formula, space group, system, functional, remark, result, experiment
W2MoTe6, P3m1, -, rVV10, -, E_f -0.04 eV atom⁻¹, -
SbVC₂, -, two-dimensional crystal, GGA-PBE, doubtful, ionization energy 5.84 eV, -
Al₃P₂As, P3m1, +3.38% shear strain between [11-20] and [1-100], GW (G0W0@PBE), -, calculated minimum direct band gap 3.101 eV, -
PbMgSSe, R3m, at 6 GPa, HSE06@PBE, "doubtful: the step to a band edge, which was taken from another method's bands, may not hold here", calculated band gap Eg 2.13 eV, -
LaCu2Sn2, P4/nmm, +1.5% uniaxial strain along [001], r2SCAN meta-GGA, -, atomic volume 21.6 Å3/atom, unstrained LaCu2Sn2 (P4/nmm): volume = 20.94 Å³/atom (diffraction)
LiMg, P6̄m2, on the lattice of LiCd, GGA-PBE, -, avg. NN distance rNN 2.991 Å; mean distance between the magnesium site and the 12 closest atoms 3.045 Å, -
Li₄AgF₅, I4/mmm, -, PET-MAD-S 1.6 (machine-learned potential), -, E_f -2.65 eV atom⁻¹, -
CoCu₃Al₈, C2, "+1.5% biaxial strain in the (001) plane, other dimensions held", GGA-PBE, -, N(E) within ~0.4 eV of EF 0.406 states/eV per atom, -
B2 ZnTi, Pm3̄m, -, PET-MAD-S 1.6 (machine-learned potential), -, atomic volume 15.3 Å3/atom, -
Sn₂CGe, R3m, -, PW91, -, DOS(EF) 0.172 states/eV per atom; avg. Fermi velocity vF 6.542 10⁵ m/s, -
InGaO₃, I4/mcm, at 6 GPa, mBJ, -, calculated band gap Eg 2.13 eV, "InGaO3 (β-Ga2O3 type, C2/m) at ambient pressure: band gap = 3.3 eV (approximate)"
KI, -, "two-dimensional crystal, on the lattice of TlI", GGA-PBE, -, electron affinity χ 1.62 eV, -
MgAl3, Cmmm, -, revTPSS, -, calculated band gap Eg 0.00 eV, -
NaBiS₂, R3̄m, -, GGA-PBE, without LO-TO splitting, highest-frequency Γ mode without LO–TO splitting 245 cm⁻¹, -
PbCaHf₂O₆, I4̄2m, -, GGA-PBE, -, E_f -2.94 eV atom⁻¹, -
Ca₄NSbBr₂, I4̄m2, at 4 GPa, GGA-PBE, -, calculated minimum direct band gap 1.352 eV, -
Ag₂CuIn₃Sn₂, Pm, -, GGA-PBE, -, N(E) within ~0.2 eV of EF 0.377 states/eV per atom, -
Co2Pt3PdSi3, Amm2, +1.5% uniaxial strain along [100], GGA-PBEsol, -, length of lattice vector a 3.534 Å; lattice parameter b 10.98 Å; cell length c 6.246 Å; ρ_calc 12.25 g cm⁻³; avg. NN distance rNN 2.372 Å; shortest Pd–neighbor distance in the first coordination shell 2.348 Å, -
W₃TaGeSi₇, Cm, -, r2SCAN meta-GGA, -, E_f -0.27 eV atom⁻¹, -
ordered Ca₀.₅Sr₀.₅TaO₃, P4/mmm, -, GGA-PBE, -, N(E) within ~0.2 eV of EF 0.240 states/eV per atom, -
Hf2ZrO6, I4/mmm, -, GGA-PBEsol, -, length of lattice vector a 3.561 Å; cell length c 15.11 Å; ρ_calc 9.435 g cm⁻³; avg. NN distance rNN 2.177 Å, -
MgZnO2, P-4m2, at 8 GPa, GGA-PBEsol, without LO-TO splitting, highest-frequency Γ mode without LO–TO splitting 594 cm⁻¹, -
ordered AlTe₀.₅Se₀.₅, R3m, -, r2SCAN meta-GGA, -, calculated minimum direct band gap 1.842 eV, -
Ni3Al, Fm-3m, -, GGA-PBEsol, -, N(E) within ~0.2 eV of EF 0.708 states/eV per atom; avg. Fermi velocity vF 3.118 10⁵ m/s, -